MgZnTe2 [I-42d] was studied in HSE06 hybrid DFT, where its theoretical band gap equals 2.73 eV. Within HSE12s, the Ba-Mg-Ag compound BaMg2Ag4 [I4/mmm] is found to have a theoretical band gap of 0.00 eV. Within r2SCAN meta-GGA, α-gallium nitride (+2% biaxial strain in the (10-10) plane) is found to have a theoretical band gap of 1.96 eV. Experimentally, unstrained GaN (P63mc) has a band gap of 3.4 eV (bulk). Within HSE06 hybrid DFT, MgZnO2 [R3m] (-4.5% uniaxial strain along [11-20]) is found to have a theoretical band gap of 3.30 eV. When MgZnO2 (alloy, P63mc) is measured, the band gap is 4.5 eV (film). Within revTPSS, BaMnGa2Ge [P4/mmm] (+2.4% biaxial strain in the (100) plane, other dimensions held) is found to have a theoretical band gap of 0.00 eV. rhombohedral bismuth telluride (+3% uniaxial strain along [11-20], other dimensions held) was studied in HSE06+D3(BJ), where its theoretical band gap equals 0.52 eV. In the lab, unstrained Bi2Te3 (tellurobismuthite, R-3m) shows a band gap of 0.15 eV. hafnium tantalum platinum sulfide (HfTa2Pt2S10) [C2/m] (+1.5% biaxial strain in the (100) plane, other dimensions held) was studied in DFT-LDA, where its theoretical band gap equals 0.00 eV. Ga3TeSe2 [Cm] (+1% biaxial strain in the (001) plane, other dimensions held) was studied in HSE06+D3(BJ), where its theoretical band gap equals 1.36 eV. Y4N2BrCl5 [Cm] was studied in HSE06 hybrid DFT, where its theoretical band gap equals 3.21 eV. NaAsSe2 [R-3m] was studied in rMGGAC, where its theoretical band gap equals 1.38 eV. When NaAsSe2 (Pc) is measured, the band gap is 1.75 eV (powder, optical absorption edge). rock-salt magnesium selenide [Fm-3m] (-1.2% uniaxial strain along [001]) was studied in WC, where its theoretical band gap equals 1.72 eV. As measured, unstrained MgSe (zinc blende, F-43m) has a band gap of 4.05 eV (300 K). Within GGA-PBEsol, zirconium titanium niobium nitride (ZrTiNb2N2) [Pm] is found to have a theoretical band gap of 0.00 eV. Within WC+SOC, the Pt-In compound PtIn2 [Fm-3m] (+2.25% uniaxial strain along [110]) is found to have a theoretical band gap of 0.00 eV. strontium calcium fluoride (SrCa2F6) [P-31m] (-0.8% biaxial strain in the (0001) plane) was studied in HISS, where its theoretical band gap equals 10.06 eV. Within HSE06 hybrid DFT, AcLaTl2Se3S [Pm] is found to have a theoretical band gap of 2.46 eV. Within GGA-PBEsol, the Sr-Li compound SrLi3 [Pm-3m] is found to have a theoretical band gap of 0.00 eV. Be2SnSiAs4 [I-4] (+1.6% biaxial strain in the (110) plane) was studied in evGW0@r²SCAN, where its theoretical band gap equals 1.29 eV. Within PBEsol+SOC, the Ce-Pd-Bi compound CePdBi [P63/mmc] (on the lattice of CePdSb) is found to have a theoretical band gap of 0.00 eV. Within GGA-PBEsol, Ga3AlPAs3 [Amm2] is found to have a theoretical band gap of 0.87 eV. the Ti-Pd-Rh-Ga compound TiPdRhGa [I-4m2] was studied in HSE06 hybrid DFT, where its theoretical band gap equals 0.00 eV. Sn3Ge3Pb4 [R3m] was studied in HSE06 hybrid DFT, where its theoretical band gap equals 0.00 eV. Within HSE06 hybrid DFT, Ni2Cl5F3 [Cm] (on the lattice of Pd2Cl5F3) (remark: doubtful) is found to have a theoretical band gap of 1.30 eV. Within WC, titanium gallium tin nitride (Ti4GaSnN2) [P-6m2] (on the lattice of Zr4GaSnN2) is found to have a theoretical band gap of 0.00 eV. Within HISS, Pb5S2Se2Te [R3m] (+2% uniaxial strain along [0001]) is found to have a theoretical band gap of 0.97 eV. Within DFT-LDA, strontium magnesium oxide (Sr2Mg3O5) [Immm] is found to have a theoretical band gap of 1.85 eV. yttrium titanium niobium germanide (YTiNb2Ge2) [P4mm] (on the lattice of YScNb2Ge2) was studied in optB86b-vdW, where its theoretical band gap equals 0.00 eV. Within HISS, molybdenum cobalt phosphide (Mo4CoP) [I422] is found to have a theoretical band gap of 0.00 eV. SrCu2Si2 [Fmmm] was studied in GGA-PBEsol, where its theoretical band gap equals 0.00 eV. Within HSE06 hybrid DFT, yttrium gallium nitride (YGaN2) [P2/m] is found to have a theoretical band gap of 2.04 eV. In3Al2AsSb4 [R3m] (at 1.5 GPa) was studied in HSE06 hybrid DFT, where its theoretical band gap equals 0.42 eV. Within WC, barium strontium oxide (Ba4SrO5) [I4/m] is found to have a theoretical band gap of 2.02 eV. Mg6NiPtPd4 [I4/mmm] (+0.8% uniaxial strain along [001]) was studied in GGA-PBEsol, where its theoretical band gap equals 0.00 eV.